Computed values

When titanium monoaluminide (TiAl) (P$\bar{6}$m2, No. 187) ((11$\bar{2}$0)-plane biaxial strain: -0.8%) is calculated with EAM (force field) (remark: without LO-TO splitting), the highest Γ-point phonon frequency is 287 1/cm.
We ran DFT-LDA on In1 N3 Sc2 (P$\bar{3}$m1, No. 164) (under biaxial strain of +3% in the (0001) plane, other dimensions fixed) (remark: without LO-TO splitting) and found that its highest Γ-point phonon frequency is 584 1/cm.
In the lab, PtS2 (P-3m1) shows a highest zone-centre phonon of 343 cm⁻¹ (film, Raman). We ran PBE+D3(BJ) on 1T-platinum disulphide (keeping the PtSe$_{2}$ lattice) (remark: without LO-TO splitting) and found that its highest Γ-point phonon frequency is 303 1/cm.
We ran SevenNet-0 (machine-learned potential) on Al1 O6 Tl1 Zr2 (Amm2, No. 38) (remark: without LO-TO splitting) and found that its highest Γ-point phonon frequency is 822 1/cm.